Simulation summary

Task: estimate the PET-OMat-S (machine-learned potential) result for cubic Ag4AuEr in F-43m (remark: not the ground state).
Answer: incompressibility 83 GPa

Q: What does EAM (force field) give for ZrPd8 in I4/mmm?
A: The volume is 15.7 Å³/atom.

Q: What does HSE06 hybrid DFT give for tetragonal NiCo2Fe in I-4m2 (-1.6% biaxial strain in the (001) plane)?
A: The net magnetic moment μ is 1.83 μB per atom.

Task: estimate the OFR2 result for cubic Ba3GeO5 in P-43m (remark: doubtful).
Answer: hole conductivity effective mass (directional harmonic mean) 1.050 m₀

Task: estimate the PET-OMAD-S (machine-learned potential) result for monoclinic Ti3Ta2Si4 in P21/c (remark: without LO-TO splitting).
Answer: highest optical phonon frequency at Γ 494 1/cm

Task: estimate the MACE-MPA-0 (machine-learned potential) result for Mg3WN4 in C2/m (+1% biaxial strain in the (001) plane).
Answer: volume 12.9 Å³/atom

Q: What does r2SCAN meta-GGA give for hexagonal GaPtMg in P63/mmc?
A: The optical reflectivity at a wavelength of 589 nm is 73.77 %, the RI at 589 nm is 1.287, the optical constant k at λ = 589 nm is 3.795, the RI at 193 nm is 1.349 and the optical constant k at λ = 193 nm is 1.580.

Q: What does PET-OMat-S (machine-learned potential) give for orthorhombic ordered Mg0.25Zn0.75S0.25Te0.75 in Amm2 (+2% uniaxial strain along [100])?
A: The volume is 28.6 Å³/atom.

Q: What does HSE06 hybrid DFT give for HfZr4C4N in I4/mmm?
A: The average DOS within approximately ±0.2 eV of the Fermi level is 0.119 states/eV per atom.

Q: What does DFT (PBEsol) give for monoclinic PdPt2NiSi4 in Pm?
A: The formation energy from the elements is -0.66 eV per atom.

Q: What does PBEsol+DMFT give for tetragonal Ag4Pd5 in I4/mmm?
A: The largest lasting magnetic moment of any d shell in the paramagnetic regime is 0.054 μ_B, the largest instantaneous d-shell moment m_inst is 0.627 μ_B and the effective mass enhancement is 1.080.

Task: estimate the DFT (PBEsol) result for tetragonal Ta5Mn3 in P4/mmm.
Answer: optical reflectivity at a wavelength of 589 nm 63.79 %, RI at 589 nm 4.764, RI at 193 nm 1.525 and optical constant k at λ = 193 nm 2.956

Task: estimate the HSE06+D3(BJ) result for NbWMoSe6 in Cm (at 1 GPa).
Answer: volume 18.8 Å³/atom

Q: What does SevenNet-0 (machine-learned potential) give for cubic Cu4RuTa in F-43m?
A: The polycrystalline shear modulus in the Voigt-Reuss-Hill approximation is 27.08 GPa, the isotropic Young's modulus in the Voigt–Reuss–Hill (VRH) scheme is 77.26 GPa, the elastic constant C11 is 223.6 GPa, the elastic constant C12 is 151.4 GPa, the elastic constant C44 is 22.32 GPa and the ν_H is 0.427.

Task: estimate the r2SCAN meta-GGA result for Fe6Co5Ni in Immm.
Answer: volume 11.4 Å³/atom

Q: What does DFT-LDA give for rhombohedral AgMnF6 in R-3?
A: The net magnetic moment μ is 0.25 μB per atom.

Task: estimate the rev-vdW-DF2 result for monoclinic PtHfSe4 in C2/m.
Answer: volume 23.5 Å³/atom

Q: What does DFT-LDA give for tetragonal Al6PtCoRh4 in P4/mmm?
A: The average DOS within approximately ±0.4 eV of the Fermi level is 0.340 states/eV per atom and the largest on-site spin moment is 0.000 μ_B.

Task: estimate the rev-vdW-DF2 result for orthorhombic SiTe in Cmc21 (-0.75% uniaxial strain along [001]).
Answer: computed E_g 0.39 eV
In the lab, unstrained SiTe (amorphous) shows an optical gap of 1.24 eV (mobility edge to mobility edge transition, pump-probe reflectivity).

Q: What does PET-OMat-S+D3(BJ) (machine-learned potential) give for triclinic SiO2 in P1 (+2% uniaxial strain along [100])?
A: The E(ε) − E(0) is 2.228 meV per atom and the uniaxial tensile stress (negative in compression) is 2.127 GPa.

Task: estimate the vdW-DF result for tetragonal Li2RbTlTe2 in P4mm.
Answer: volume 33.3 Å³/atom

Task: estimate the HLE17 result for an isolated sheet of InBr3.
Answer: E_vac − E_CBM 5.65 eV

Q: What does r2SCAN meta-GGA give for tetragonal ordered Zr2.5Ti1.5CoAg3 in I4mm (at 2.5 GPa) (remark: doubtful)?
A: The volume is 17.6 Å³/atom.

Task: estimate the evGW@r²SCAN result for YAuOS in Cmme.
Answer: computed E_g 0.98 eV

Task: estimate the DFT-LDA result for Sr2FeO4 in I4/mmm (spins 90° spiral).
Answer: largest on-site spin moment 2.568 μ_B
When Sr2FeO4 (I4/mmm) is measured, the ordered moment is 3.5 μB (for Fe, the largest in a cycloid that falls to 1.9 μB, at 1.8 K, by neutron diffraction, on a powder).

Q: What does rev-vdW-DF2 give for rhombohedral ordered MnClBr0.5I0.5 in R3m (+1% uniaxial strain along [0001])?
A: The effective mass of electrons is 2.10 m₀.

Task: estimate the r2SCAN meta-GGA result for PbSnS2 in Amm2 (+1% biaxial strain in the (001) plane).
Answer: effective mass of electrons 0.22 m₀

Task: estimate the MACE-MPA-0 (machine-learned potential) result for Cu4CdSi2S7 in C2 (remark: without LO-TO splitting).
Answer: highest optical phonon frequency at Γ 492 1/cm

Q: What does DFT (PBEsol) give for orthorhombic ordered In0.5Al0.5P0.25As0.75 in Cmm2 (+1.5% biaxial strain in the (001) plane)?
A: The E(ε) − E(0) is 3.029 meV per atom and the half-trace of the in-plane stress tensor (compression negative) is 1.335 GPa.

Q: What does DFT (PBEsol) give for tetragonal IrFeTi2 in P4/mmm?
A: The minimum optical phonon frequency ω_min at the Γ point (imaginary modes negative) is 140.1 1/cm.

Q: What does rVV10 give for C28H16N2 in C2/c (remark: doubtful: the cell isn't fully relaxed)?
A: The volume is 10.0 Å³/atom.
In the lab, C28H16N2 (C2/c) shows a volume of 10.38 Å³/atom (190 K, diffraction).

Q: What does MACE-MPA-0 (machine-learned potential) give for Hf4FeZn in P4/mmm?
A: The volume is 18.5 Å³/atom.